BaCaMnCoO5 [I4/mmm] / r2SCAN meta-GGA / a: 5.477 Å / lattice parameter c: 14.90 Å / crystal density: 5.516 g cm⁻³ / average nearest-neighbor distance: 2.070 Å / shortest O nearest-neighbour distance: 1.911 Å / maximum first-shell bond length around oxygen: 1.998 Å
Y3MnAl3SiGe [P-6], ferromagnetic configuration / DFT (PBEsol) / a: 6.858 Å / lattice parameter c: 4.170 Å / crystal density: 4.920 g cm⁻³ / average nearest-neighbor distance: 2.709 Å
CaInSn [P63/mmc], at 2 GPa / r2SCAN meta-GGA / a: 5.113 Å / lattice parameter c: 6.840 Å / crystal density: 5.867 g cm⁻³ / average nearest-neighbor distance: 3.105 Å / shortest Sn nearest-neighbour distance: 2.952 Å / maximum first-shell bond length around tin: 3.420 Å
manganese disulphide (MnS2) [P-3m1], (0001) biaxial strain, ε = +3.6% / rev-vdW-DF2 / a: 3.438 Å / lattice parameter c: 5.185 Å / crystal density: 3.726 g cm⁻³ / average nearest-neighbor distance: 2.351 Å / shortest S nearest-neighbour distance: 2.351 Å / maximum first-shell bond length around sulfur: 2.351 Å [lab value: unstrained MnS2 (cubic, Pa-3): density = 3.463 g/cm³]
MnFe4Pt3 [Pm], (001) biaxial strain, ε = +2% / DFT (PBEsol) / a: 2.706 Å / cell parameter along the b axis: 8.641 Å / lattice parameter c: 4.436 Å / crystal density: 13.82 g cm⁻³ / average nearest-neighbor distance: 2.520 Å / shortest Mn nearest-neighbour distance: 2.487 Å
Ru3Ni [P63/mmc], under an applied pressure of 8 GPa / DFT (PBEsol) / a: 5.238 Å / lattice parameter c: 4.154 Å / crystal density: 12.18 g cm⁻³ / average nearest-neighbor distance: 2.548 Å / mean distance between the ruthenium site and the 12 closest atoms: 2.598 Å
NbSn2Se6 [C2/m], under an applied pressure of 1 GPa / r2SCAN+D3(BJ) / a: 13.66 Å / cell parameter along the b axis: 3.683 Å / lattice parameter c: 9.009 Å / crystal density: 6.034 g cm⁻³ / average nearest-neighbor distance: 2.633 Å / shortest Nb nearest-neighbour distance: 2.590 Å
W3MoS6Se2 [P3m1] / rVV10 / a: 3.247 Å / lattice parameter c: 25.30 Å / crystal density: 7.173 g cm⁻³ / average nearest-neighbor distance: 2.462 Å
La2YNi9 [R-3m] / r2SCAN meta-GGA / a: 4.942 Å / lattice parameter c: 25.00 Å / crystal density: 8.432 g cm⁻³ / average nearest-neighbor distance: 2.547 Å
ordered Sn0.75Ge0.25Se [R3m], [0001] axis strained uniaxially by +1% / r2SCAN meta-GGA / a: 8.377 Å / lattice parameter c: 10.74 Å / crystal density: 5.686 g cm⁻³ / average nearest-neighbor distance: 2.725 Å / shortest Ge nearest-neighbour distance: 2.614 Å / maximum first-shell bond length around germanium: 2.614 Å
scandium sesquiselenide (Sc2Se3) [Fddd] / HSE06 hybrid DFT / a: 7.728 Å / cell parameter along the b axis: 10.88 Å / lattice parameter c: 23.06 Å / crystal density: 4.480 g cm⁻³ / average nearest-neighbor distance: 2.685 Å / shortest Se nearest-neighbour distance: 2.683 Å [lab value: a = 7.668, b = 10.846 Å (diffraction cell quoted from ICSD 651804, on the paper's own axes), density = 4.55 g/cm³ (Sc2S3 type, orthorhombic, 298 K)]
Au3Ge [Pmmn] / DFT (PBEsol) / a: 4.741 Å / cell parameter along the b axis: 5.861 Å / lattice parameter c: 4.960 Å / crystal density: 15.99 g cm⁻³ / average nearest-neighbor distance: 2.857 Å / shortest Au nearest-neighbor distance: 2.855 Å
LaTaN2O [Fmmm] / r2SCAN meta-GGA / a: 7.916 Å / cell parameter along the b axis: 8.032 Å / lattice parameter c: 8.274 Å / crystal density: 9.189 g cm⁻³ / average nearest-neighbor distance: 2.148 Å / shortest O nearest-neighbour distance: 2.039 Å
Nb4V2Mo3 [P-3m1], (0001) biaxial strain, ε = +1% / r2SCAN meta-GGA / a: 4.573 Å / lattice parameter c: 8.080 Å / crystal density: 8.641 g cm⁻³ / average nearest-neighbor distance: 2.649 Å / shortest Nb nearest-neighbour distance: 2.660 Å / maximum first-shell bond length around niobium: 2.815 Å
Os4FeGa5 [P4/mmm], (110) biaxial strain, ε = -0.8% / DFT (PBEsol) / a: 2.997 Å / lattice parameter c: 14.70 Å / crystal density: 14.66 g cm⁻³ / average nearest-neighbor distance: 2.557 Å / shortest Fe nearest-neighbour distance: 2.497 Å / maximum first-shell bond length around iron: 2.523 Å
AsSb5 [Cm], (001) biaxial strain, ε = -0.8% / r2SCAN+D3(BJ) / a: 12.00 Å / cell parameter along the b axis: 4.078 Å / lattice parameter c: 8.773 Å / crystal density: 6.021 g cm⁻³ / average nearest-neighbor distance: 2.769 Å / shortest As nearest-neighbour distance: 2.669 Å
Cd6S2Se3Te [Pm], [001] axis strained uniaxially by -0.8% / r2SCAN meta-GGA / a: 7.509 Å / cell parameter along the b axis: 4.346 Å / lattice parameter c: 10.51 Å / crystal density: 5.341 g cm⁻³ / average nearest-neighbor distance: 2.608 Å / shortest Te nearest-neighbour distance: 2.780 Å
Ca2MnBr6 [R-3] / r2SCAN+rVV10 / a: 7.093 Å / lattice parameter c: 18.77 Å / crystal density: 3.743 g cm⁻³ / average nearest-neighbor distance: 2.748 Å
ordered Zr0.5Ti0.5O2 [P-421m], [001] axis strained uniaxially by +1% / DFT (PBEsol) / a: 4.706 Å / lattice parameter c: 6.261 Å / crystal density: 4.864 g cm⁻³ / average nearest-neighbor distance: 1.976 Å / shortest Ti nearest-neighbour distance: 1.944 Å / maximum first-shell bond length around titanium: 2.005 Å [lab value: unstrained Zr0.5Ti0.5O2 (orthorhombic, Pbcn): density = 5.15 g/cm³ (theoretical density from unit cell)]
MnO3Cl [Cmc21], under an applied pressure of 2 GPa / HSE06+D3 / a: 6.852 Å / cell parameter along the b axis: 9.840 Å / lattice parameter c: 4.824 Å / crystal density: 2.826 g cm⁻³ / average nearest-neighbor distance: 1.654 Å / shortest Cl nearest-neighbour distance: 2.068 Å [lab value: MnO3Cl (Cmc21): a = 7.154, b = 10.083, c = 5.009 Å (single crystal, single-crystal X-ray diffraction, on the paper's own axes)]
C3I3Sb3 [R-3c], under an applied pressure of 3 GPa / HSE06+D3 / a: 9.510 Å / lattice parameter c: 19.54 Å / crystal density: 5.090 g cm⁻³ / average nearest-neighbor distance: 2.055 Å / mean distance between the antimony site and the 2 closest atoms: 2.034 Å
Pd3TaTeSe7 [Pm] / r2SCAN+D3(BJ) / a: 5.570 Å / cell parameter along the b axis: 3.646 Å / lattice parameter c: 12.88 Å / crystal density: 7.508 g cm⁻³ / average nearest-neighbor distance: 2.517 Å / β angle of the conventional unit cell: 93.74 degrees
ScTa6Nb2 [P-3m1], [11-20] axis strained uniaxially by +2% / r2SCAN meta-GGA / a: 4.690 Å / lattice parameter c: 8.693 Å / crystal density: 13.01 g cm⁻³ / average nearest-neighbor distance: 2.795 Å / shortest Nb nearest-neighbour distance: 2.737 Å / maximum first-shell bond length around niobium: 2.943 Å
indium monobismuthide (InBi) [P-6m2] / r2SCAN meta-GGA (remark: doubtful: the k-mesh, or the interpolation on it, may be too coarse) / a: 3.401 Å / lattice parameter c: 5.943 Å / average nearest-neighbor distance: 3.401 Å
Ti4CdSiC2 [P-6m2] / r2SCAN meta-GGA / a: 3.070 Å / lattice parameter c: 13.60 Å / crystal density: 5.324 g cm⁻³ / average nearest-neighbor distance: 2.297 Å
SnSi6C3Ge4 [Cm], [100] axis strained uniaxially by -0.75% / DFT (PBEsol) / a: 10.87 Å / cell parameter along the b axis: 3.187 Å / lattice parameter c: 13.12 Å / crystal density: 4.508 g cm⁻³ / average nearest-neighbor distance: 2.132 Å / shortest Ge nearest-neighbour distance: 2.304 Å
Pt3S3TeSe2 [Cm] / DFT (PBEsol) / a: 11.88 Å / cell parameter along the b axis: 3.702 Å / lattice parameter c: 8.339 Å / crystal density: 8.835 g cm⁻³ / average nearest-neighbor distance: 2.436 Å / β angle of the conventional unit cell: 97.70 degrees
Zr4Co4AlGa [C2/m] / r2SCAN meta-GGA / a: 8.541 Å / cell parameter along the b axis: 5.222 Å / lattice parameter c: 7.995 Å / crystal density: 7.352 g cm⁻³ / average nearest-neighbor distance: 2.510 Å / β angle of the conventional unit cell: 117.9 degrees
Ni3Ag5 [Cmmm], ferromagnetic configuration / DFT (PBEsol) / a: 7.713 Å / cell parameter along the b axis: 7.797 Å / lattice parameter c: 3.794 Å / crystal density: 10.41 g cm⁻³ / average nearest-neighbor distance: 2.666 Å
In2Al3N3P2 [R3m] / r2SCAN meta-GGA / a: 3.515 Å / lattice parameter c: 44.73 Å / crystal density: 4.315 g cm⁻³ / average nearest-neighbor distance: 2.068 Å / shortest N nearest-neighbour distance: 1.887 Å / maximum first-shell bond length around nitrogen: 2.171 Å
Mg2Mo4NiRh5 [I4/mmm], -2% biaxial strain in the (001) plane / r2SCAN meta-GGA / a: 3.857 Å / lattice parameter c: 22.77 Å / crystal density: 9.858 g cm⁻³ / average nearest-neighbor distance: 2.681 Å / shortest Ni nearest-neighbour distance: 2.714 Å / maximum first-shell bond length around nickel: 2.727 Å
B8 magnesium telluride, (0001) biaxial strain, ε = +4.5% / HSE06 hybrid DFT / a: 4.385 Å / lattice parameter c: 6.664 Å / crystal density: 4.547 g cm⁻³ / average nearest-neighbor distance: 3.030 Å / shortest Te nearest-neighbour distance: 3.030 Å / maximum first-shell bond length around tellurium: 3.030 Å [lab value: unstrained MgTe (wurtzite, P63mc): density = 3.85 g/cm³]